Simulation summary

With PET-OMat-S (machine-learned potential), we obtain for In3P2As (space group Imm2) a G_VRH of 29.69 GPa and an E_Hill of 75.29 GPa.
Calculations on hexagonal NbMoN2 (space group P6_3/mmc) with MACE-MPA-0 (machine-learned potential) yield a lowest zone-center optical phonon frequency (negative if imaginary) of 88.65 cm-1.
With PBE, we obtain for Se substituting for Cl (SeCl) in KCl (1 out of 16) a total magnetization of the cell of 1 μ_B.
With B3LYP, we obtain for a neutral Zn monovacancy (VZn) (site 1 of 2) in hexagonal CdZn2O3 (space group P6_3mc) (simulation box of 48 atoms) (remark: doubtful: the moment doesn't fit the electron count, so bands are partly filled on this k-mesh) a calculated widest gap in the density of states around E_F of 0.862 eV, a calculated E_gap (HOMO-LUMO) of 0.000 eV, a total magnetization of the cell of 1 μ_B and a maximum local spin moment of 0.384 μ_B.
Calculations on neutral Li at an interstitial site (Li_i) in rhombohedral GaAl3O6 (space group R3) (relative to the pure elements, supercell of 40 atoms) with AM05 (remark: doubtful: it includes the strain energy of another functional's geometry) yield an E_form of 2.8 eV.
Calculations on rhombohedral Mg2CuAg3 (space group R-3m) with EAM (force field) yield a Debye temperature from elastic wave velocities of 261.8 K.
Calculations on hexagonal Ca3Ag3AsP2 (space group P-62m) with r²SCAN yield a V/N of 20 A^3/atom.
With r²SCAN, we obtain for a neutral In-on-Ta antisite (InTa) in monoclinic InTaO4 (simulation box of 24 atoms) a calculated widest gap in the density of states around E_F of 3.972 eV and a calculated E_gap (HOMO-LUMO) of 0.000 eV.
As measured, undoped SrTiO3 (perovskite, Pm-3m) has a band gap of 3.3 eV. Calculations on Ni substituting for Ti in SrTiO3 (space group Pm) (1 in 6) with HSE06 (remark: doubtful) yield a calculated widest gap in the density of states around E_F of 1.853 eV.
With MS2, we obtain for rock-salt HfC (space group Fm-3m) a D(E) averaged from about 0.2 eV below to about 0.2 eV above E_F of 0.131 states/eV per atom.
Calculations on a neutral H interstitial in FeB-type TiSi (space group Pnma) (32-atom cell) with PBE yield a maximum host-atom displacement of 0.075 angstrom.
Calculations on the (010) surface of Cd2SnO4 (space group Pbam) (14.9 Å film) with LDA (remark: doubtful: it includes the strain energy of another functional's geometry) yield a specific surface energy of 1.2 J/m2.
With MACE-MPA-0 (machine-learned potential), we obtain for rhombohedral ScIn3O6 (space group R3) a G_VRH of 64.80 GPa, an E_Hill of 170.8 GPa, a maximum zone-centre vibrational frequency of the computational cell of 584.1 cm-1, a mixing energy relative to In2O3 and Sc2O3 in the R-3c structure of 14.89 meV atom⁻¹, a Poisson's ratio (Voigt–Reuss–Hill average) of 0.318 and a polycrystalline longitudinal elastic wave velocity v_l of 6.239 km/s.
Calculations on a neutral Te-on-Sb antisite (TeSb) (next to 1 Se and 5 Te) in triclinic Bi2Sb2SeTe5 (space group P1) (relative to the pure elements, supercell of 30 atoms) with rev-vdW-DF2 yield an E_form of 0.9 eV.
With PBEsol, we obtain for the (110) surface of Al2MnCu (space group P4/mmm) (5.9 Å film) a net magnetic moment μ of 0.7 Bohr magnetons per atom.
With r2SCAN+rVV10, we obtain for a sheet of In2Te3 (space group R-3m) (3 layers) a D(E) averaged from about 0.2 eV below to about 0.2 eV above E_F of 0.244 states/eV per atom.